Computed values

Task: estimate the DFT (r2SCAN) result for monoclinic ordered GaP₀.₅Sb₀.₅ (Cm, no. 8).
Answer: a-axis lattice constant 13.53 Å, unit-cell edge length b 4.092 Å, c-axis lattice parameter 7.103 Å, crystallographic density Dx 5.012 g cm⁻³, ⟨dNN⟩ 2.436 Å and angle β between the conventional lattice vectors a and c 100.0 degrees

Q: What does DFT (r2SCAN) give for NaCuS (P63/mmc)?
A: The a-axis lattice constant is 3.898 Å, the c-axis lattice parameter is 8.040 Å, the crystallographic density Dx is 3.722 g cm⁻³ and the ⟨dNN⟩ is 2.506 Å.

Q: What does hybrid DFT (HSE06) give for tetragonal BaO2 (I4/mmm) (-4.5% biaxial strain in the (110) plane)?
A: The a-axis lattice constant is 3.783 Å, the c-axis lattice parameter is 6.550 Å, the crystallographic density Dx is 6.018 g cm⁻³, the ⟨dNN⟩ is 1.819 Å, the minimum distance from Ba to its nearest neighbors is 2.548 Å and the maximum first-shell Ba–neighbour separation r_max is 2.870 Å.
When unstrained BaO2 (C11, I4/mmm) is measured, a = 3.806, c = 6.841 Å. When unstrained BaO2 (tetragonal, I4/mmm) is measured, the density is 5.43 g/cm³.

Q: What does hybrid DFT (HSE06) give for tetragonal LiSbTe₂ (P4mm, no. 99)?
A: The a-axis lattice constant is 4.263 Å, the c-axis lattice parameter is 6.386 Å, the crystallographic density Dx is 5.494 g cm⁻³ and the ⟨dNN⟩ is 2.846 Å.

Q: What does DFT (PBEsol) give for MnP-type vanadium monosulfide (-1% biaxial strain parallel to (001))?
A: The a-axis lattice constant is 5.713 Å, the unit-cell edge length b is 3.118 Å, the c-axis lattice parameter is 5.767 Å, the crystallographic density Dx is 5.366 g cm⁻³, the ⟨dNN⟩ is 2.298 Å and the minimum distance from S to its nearest neighbors is 2.298 Å.
When VS (Pnma) is measured, a = 5.854, b = 3.31, c = 5.825 Å (diffraction, on the paper's own axes). When unstrained VS (hexagonal, P63/mmc) is measured, the density is 4.89 g/cm³ (theoretical density).

Q: What does DFT (r2SCAN) give for monoclinic Cd₂Sn₂AsP₂Sb (C2, no. 5)?
A: The a-axis lattice constant is 13.51 Å, the unit-cell edge length b is 6.084 Å, the c-axis lattice parameter is 6.181 Å, the crystallographic density Dx is 5.276 g cm⁻³, the ⟨dNN⟩ is 2.602 Å and the angle β between the conventional lattice vectors a and c is 116.7 degrees.

Q: What does DFT (r2SCAN) give for rhombohedral Zr₃N₂ (R3̄m, no. 166) (-2.4% [11̄00] uniaxial strain)?
A: The a-axis lattice constant is 3.211 Å, the c-axis lattice parameter is 23.79 Å, the crystallographic density Dx is 6.969 g cm⁻³, the ⟨dNN⟩ is 2.267 Å, the minimum distance from N to its nearest neighbors is 2.265 Å and the maximum first-shell N–neighbour separation r_max is 2.312 Å.

Q: What does DFT (r2SCAN) give for monoclinic Ba₂Zn (C2/m, no. 12)?
A: The a-axis lattice constant is 5.850 Å, the unit-cell edge length b is 5.851 Å, the c-axis lattice parameter is 8.173 Å, the crystallographic density Dx is 4.322 g cm⁻³, the ⟨dNN⟩ is 3.491 Å and the Zn–neighbour distance averaged over the 8 closest atoms is 3.492 Å.